First-principles data

Formula	Symmetry	Case	Functional	Remark	Result	lab value
Al2OsB2	P4/mbm	on the lattice of FeAl2B2	r²SCAN	-	bulk modulus 342 GPa	-
Co3B	I-42m	-	GGA-PBEsol	-	volume 8.9 Å³/atom	Co3B (Pnma): volume = 9.54 Å³/atom (diffraction)
Ge2H6O2Se	Cmcm	-	r2SCAN+D3(BJ)-ATM	-	lowest optical phonon at the zone centre (negative if imaginary) -37.99 cm⁻¹; mean electronic relative permittivity 3.312; long-wavelength refractive index (mean over directions) 1.820	-
SiC	P-4m2	+1% biaxial strain in the (001) plane	N12	-	volume 10.1 Å³/atom	unstrained SiC (R3m): volume = 10.33 Å³/atom (diffraction)
Hg2Os2LaC	P4/mmm	-	LDA	without LO-TO splitting	highest zone-center phonon frequency 487 cm-1	-
Zn3HgS4	P-43m	P-43m order	r²SCAN	-	volume 21.0 Å³/atom	-
WO2	Pbcn	-	vdW-DF	-	volume 11.4 Å³/atom	WO2 (P21/c): volume = 11.09 Å³/atom (diffraction)
AuSi4Sb2	C2/m	-2% biaxial strain in the (001) plane	HSE	-	volume 20.9 Å³/atom	-
MnNaAsO4	I-4	-	HSEsol	-	mean electron effective mass 0.44 m_e	-
PdCo	P4/nmm	-	GGA-PBEsol	-	volume 12.6 Å³/atom	-
Cd7SnSe4Te4	Pm	-	r2SCAN+rVV10	-	formation energy -0.50 eV/atom	-
NpRh2Ge2	I4/mmm	+4.5% uniaxial strain along [001]	r²SCAN	-	density of states within about 0.2 eV of the Fermi level 0.459 states/eV per atom; spin polarisation near the Fermi level 10.01 %; largest spin moment on one atom 4.000 μB; energy relative to the unstrained cell 13.93 meV/atom; uniaxial stress, positive in tension 5.262 GPa	-
Ta4BaC6	P4/mmm	+2% uniaxial strain along [110]	SG4	-	density of states within about 0.4 eV of the Fermi level 0.554 states/eV per atom; energy relative to the unstrained cell 1.576 meV/atom; uniaxial stress, positive in tension 1.687 GPa	-
SrO2	Pnma	+1.5% biaxial strain in the (010) plane, other dimensions held	DD-r2SCANH	-	calculated band gap 6.32 eV	-
Al3CuRh	I4mm	-	LAK	-	density of states within about 0.2 eV of the Fermi level 0.389 states/eV per atom	-
MgCd2SSe2	P3m1	-	PET-OMat-S (machine-learned potential)	-	formation energy -0.74 eV/atom	-